Task: estimate the SevenNet-0+D3(BJ) (machine-learned potential) result for Hf2TiS4Se2 [C2/m, monoclinic].
Answer: bulk modulus 43 GPa

Task: estimate the r2SCAN result for Ni3Co2Pt [Pm, monoclinic].
Answer: formation energy 0.0 eV per atom

Task: estimate the HISS result for the (010) surface of Rh2CuAl8 [C2/m] (6.8 Å film).
Answer: density of states within about 0.2 eV of the Fermi level 0.326 states/eV per atom

Task: estimate the r2SCAN result for CdHg3STe3 [Amm2].
Answer: shear modulus (Hill average) 13.25 GPa, Young's modulus (Hill average) 36.07 GPa, Poisson's ratio (Hill average) 0.361, longitudinal speed of sound in a polycrystal 2.924 km/s, transverse speed of sound in a polycrystal 1.365 km/s and elastic Debye temperature 142.7 K

Q: What does rVV10 give for an atomically thin sheet of BaBi2O4 [C2/m, monoclinic] (1 monolayer)?
A: The ionization energy is 4.9 eV.

Q: What does PBEsol give for a Ga_Al center in Rh3CuAl2 [P4/mmm, tetragonal] (1 in every 8 substituted)?
A: The substitution energy is 0.7 eV.

Task: estimate the PBEsol result for a Va_Ta⁰ center in Ta3In [Pm-3n, cubic] (in the tantalum-rich limit, using a cell of 32 atoms).
Answer: formation energy 1.9 eV

Q: What does OFR2 give for AgRa2ReO6 [Fm-3m, cubic]?
A: The volume is 15 Å³ per atom.

Task: estimate the PET-OMAD-S (machine-learned potential) result for CuGa2Te4 [I-42m, tetragonal].
Answer: volume 28 Å³ per atom

Task: estimate the r²SCAN+rVV10 result for a Mo_Li⁰ center in Li2MoOF5 [Cm, monoclinic] (27-site supercell) (remark: doubtful: differences from other cells or methods may come from unequal k-meshes, smearings or other settings).
Answer: largest spin moment on one atom 1.692 μB

Task: estimate the LDA result for the (010) surface plane of Pb4SnS5 [C2/m, monoclinic] (4.1 Å thick film) (remark: doubtful: it includes the strain energy of another functional's geometry).
Answer: surface energy 0.3 J/m²

Q: What does PBEsol give for a H_i⁰ center in SrAg5Al7 [Cm, monoclinic] (26-site supercell)?
A: The density of states within about 0.4 eV of the Fermi level is 0.246 states/eV per atom.

Task: estimate the r2SCAN result for Ag3AsO3 [R3c, rhombohedral].
Answer: calculated band gap 2.1 eV

Q: What does LDA give for CsRbOsO4 [I-4]?
A: The electron effective mass is 2.56 electron masses.

Task: estimate the r²SCAN+D3(BJ) result for an atomically thin sheet of Sn2O3 [C2/m, monoclinic] (2L).
Answer: ionization energy 5.4 eV

Measurements on CuCr2Se4 (Fd-3m) find an ordered moment of 2.64 μB (for Cr, by polarised neutron diffraction, on a single crystal).
Q: What does r2SCAN give for CuCr2Se4 [Fd-3m]?
A: The density of states within about 0.4 eV of the Fermi level is 0.303 states/eV per atom, the spin polarisation near the Fermi level is 49.71 % and the largest spin moment on one atom is 3.027 μB.

Q: What does HSE06 give for a Se_Sn⁰ center in a sheet of Pd5SnSe2 (32-site supercell)?
A: The work function is 5.1 eV.

Q: What does HSE06 give for a Va_As⁰ center (site 1 of 5) in GaAl6P2As5 [R3m, rhombohedral] (42-site supercell)?
A: The calculated gap between filled and empty levels is 0.000 eV.

Q: What does r²SCAN+rVV10 give for S substituting for Se (site 4 of 5) in Hf3V2Se10 [P-1] (1 in 20) (remark: doubtful: the cells may differ in a second way, such as a distortion that only some of them made, so their differences needn't come from the stated change)?
A: The density of states within about 0.4 eV of the Fermi level is 0.378 states/eV per atom, the spin polarisation near the Fermi level is 61.77 %, the net spin moment of the cell is 4.604 μB and the largest spin moment on one atom is 1.539 μB.

Q: What does PBEsol+DMFT give for the (100) surface plane of SrCrNiP2 [I-4m2, tetragonal] (3.8 Å thick film)?
A: The largest lasting moment of a d shell in the paramagnet is 3.021 μB and the largest instantaneous moment of a d shell is 3.358 μB.

Q: What does HISS give for the (010) surface plane of InAlSe2 [P-1, triclinic] (15.1 Å thick film) (remark: doubtful: it includes the strain energy of another functional's geometry)?
A: The surface energy is 0.1 J/m².

Q: What does PBEsol give for the (100) surface plane of MnPt2Cu6 [C2/m, monoclinic] (10.5 Å thick film) (remark: not the ground state)?
A: The mean distance to the nearest neighbour is 2.522 Å, the distance between the film's outermost nuclei is 9.721 Å and the shortest distance between two atoms is 2.492 Å.

Q: What does optB88-vdW give for In3GaAl4As8 [Pm, monoclinic]?
A: The calculated widest gap near the Fermi level is 0.761 eV and the calculated gap between filled and empty levels is 0.761 eV.

Task: estimate the rVV10 result for an atomically thin sheet of SiTe [C2, monoclinic] (2L).
Answer: electron affinity 4.0 eV

Task: estimate the OFR2 result for HgBi2 [P-3m1, trigonal].
Answer: density of states within about 0.2 eV of the Fermi level 0.275 states/eV per atom

Q: What does HSE06 give for the (11-20) surface plane of Pt3NiAl5 [P3m1, trigonal] (6.2 Å thick film)?
A: The work function is 4.5 eV.

Q: What does r2SCAN give for a Va_Ba⁰ center in BaAg2InSe4 [I-42m, tetragonal] (32-atom simulation cell, with respect to the elemental phases)?
A: The formation energy is 6.7 eV.

Task: estimate the PBEsol result for the (10-10) surface of In3P2As [P63mc] (10.9 Å film).
Answer: electron affinity 4.2 eV

Q: What does LDA give for the (11-20) surface of RuTlF6 [R-3m] (7.7 Å film)?
A: The largest spin moment on one atom is 1.921 μB.

Task: estimate the HSE06 result for the (110) surface plane of ZrTiMoPd [F-43m, cubic] (9.1 Å thick film) (remark: doubtful: it includes the strain energy of another functional's geometry).
Answer: surface energy 2.2 J/m²

Q: What does r2SCAN give for CaPtAl [P-62m]?
A: The lattice constant a is 6.892 Å, the lattice constant c is 4.305 Å, the density is 7.373 g/cm³, the mean distance to the nearest neighbour is 2.763 Å and the shortest distance between two atoms is 2.693 Å.

Q: What does r2SCAN give for VMo3Ge8 [Immm]?
A: The density of states within about 0.4 eV of the Fermi level is 0.311 states/eV per atom and the energy of mixing from MoGe2 and VGe2 in the I4/mmm structure is 0.299 meV/atom.